First-principles data

When RbMoTeO6 [P312] is calculated with SCAN (remark: doubtful: a missing or small moment may come from starting with too little spin, or none), the calculated band-gap energy is 0.00 eV.
When In3Al3NP5 [P3m1, #156] (+0.5% uniaxial strain along [1-100]) is calculated with r2SCAN+D4, the calculated band-gap energy is 0.00 eV.
When Ag4Cd [Immm, #71] is calculated with hybrid DFT (HSE06), the calculated band-gap energy is 0.00 eV.
We ran r2SCAN+SOC on Rb2NaCdF6 [Fm-3m, #225] and found that its calculated band-gap energy is 0.00 eV.
We ran DFT-LDA on BiP3 [R3, #146] and found that its calculated band-gap energy is 0.43 eV.
When CsRbPdH2 [R3m] is calculated with hybrid DFT (HSE06), the calculated band-gap energy is 2.64 eV.
When face-centered cubic elemental lead is calculated with r2SCAN+rVV10, the calculated band-gap energy is 0.00 eV. As measured, it has a band gap of 0 eV (a metal, no gap).
When CsLiCd3O4 [Cm, #8] is calculated with hybrid DFT (HSE06), the calculated band-gap energy is 2.26 eV.